Calculated properties

Calculations on GaCl₃ (#64) with optB86b-vdW yield an atomic volume of 26.9 Å3/atom. In the lab, GaCl3 (C2/m) shows a volume of 29.31 Å³/atom (diffraction). With HSE06+D3, we obtain for Cs5AsS4 (Cmc21) an atomic volume of 36.4 Å3/atom. Calculations on In₈CAs₇HS₃₁ (#1) with r2SCAN+rVV10 yield an atomic volume of 25.1 Å3/atom. With r²SCAN, we obtain for SrLaAlZrO₆ (#146) an atomic volume of 12.3 Å3/atom.